Computed values

At the DD-r2SCANH level, InGaTe3 [Cmc21] shows a computed VBM–CBM gap of 1.2 eV.
According to MS1, BeMg₃N₂O [#123] (remark: doubtful) has a hole effective mass mh* harmonically averaged over directions of 1.199 mₑ.
According to HSE06, platinous sulfide (PtS) [#131] (-0.5% uniaxial deformation along [100]) has a computed Eg (direct) of 1.795 eV, a strain energy per atom of 0.248 meV per atom and an axial stress under uniaxial loading (tensile positive) of -0.852 GPa. In experiments on unstrained PtS (P42/mmc), the optical gap is 0.8 eV (300 K, direct).
At the rSCAN level, L12 Ni₃Mn [#221] (under biaxial strain of -0.8% in the (001) plane) shows a density of electronic states g(E) within roughly 0.2 eV on either side of the Fermi level of 0.497 states/eV per atom, a Fermi velocity averaged over the Fermi surface of 4.575 10⁵ m/s, a spin polarisation near the Fermi level of -26.41 % and a largest local magnetic moment (spin contribution) of 3.601 μ_B. In the lab, unstrained Ni3Mn (Pm-3m) shows an ordered moment of 3.18 μB (for Mn, ordered alloy, average Mn moment).
According to EAM (force field), χ-Co₃W has a min. optical phonon freq. at Γ (imag. as negative) of -90.02 cm^-1.
At the PBEsol level, Y6Co4NiPd [I4/mmm] (+1.2% uniaxial strain along [100]) shows a density of electronic states g(E) within roughly 0.4 eV on either side of the Fermi level of 0.619 states/eV per atom, a spin polarisation near the Fermi level of -5.13 %, a largest local magnetic moment (spin contribution) of 0.749 μ_B, a strain energy per atom of 0.768 meV per atom and an axial stress under uniaxial loading (tensile positive) of 1.206 GPa.
According to revPBE0, AuAgBaF₆ [#5] (sheared by +6.75% between the [001] and [010] axes) has a computed Eg (direct) of 3.403 eV, a strain energy per atom of -2.255 meV per atom and a σ_shear of -0.392 GPa.
According to HISS+SOC, PdPt₅ [#65] has a density of electronic states g(E) within roughly 0.2 eV on either side of the Fermi level of 1.046 states/eV per atom.
According to HSE06, InSc₂CuN [#123] has a computed VBM–CBM gap of 0.0 eV.
According to PBEsol, Ca2AgY [P4mm] has a formation energy per atom of -0.1 eV per atom.
According to r2SCAN+D3(BJ), indium selenide iodide (InSeI) [#12] has a hole effective mass mh* harmonically averaged over directions of 0.586 mₑ.
According to r2SCAN+rVV10, Pb3Zn3Te4Se2 [P1] has a computed VBM–CBM gap of 0.8 eV.
According to r2SCAN, V3Cr [Fm-3m] (on the lattice of V3Mo) (remark: doubtful: the cells may be in different spin or electronic states, so their differences needn't come from the stated change) has a density of electronic states g(E) within roughly 0.2 eV on either side of the Fermi level of 1.443 states/eV per atom and a Fermi velocity averaged over the Fermi surface of 3.383 10⁵ m/s.
At the PBEsol+D3(BJ) level, Al4P3As [P3m1] shows a C13 of 47.33 GPa, a C33 of 170.6 GPa, a C44 of 33.70 GPa, a ν_VRH of 0.293, an estimated Vickers hardness (empirical correlation) of 6.346 GPa and a polycrystalline longitudinal sound velocity of 7.171 km/s.
At the PBEsol level, FeAsF₆ [#148] (remark: not the ground state) shows a bulk modulus of 17 GPa.
At the PET-MAD-S 1.6 (machine-learned potential) level, Bi₂SrO₆ [#162] shows a cell volume per atom of 16 Å^3/atom. In experiments on it, the volume is 15.77 Å³/atom (diffraction).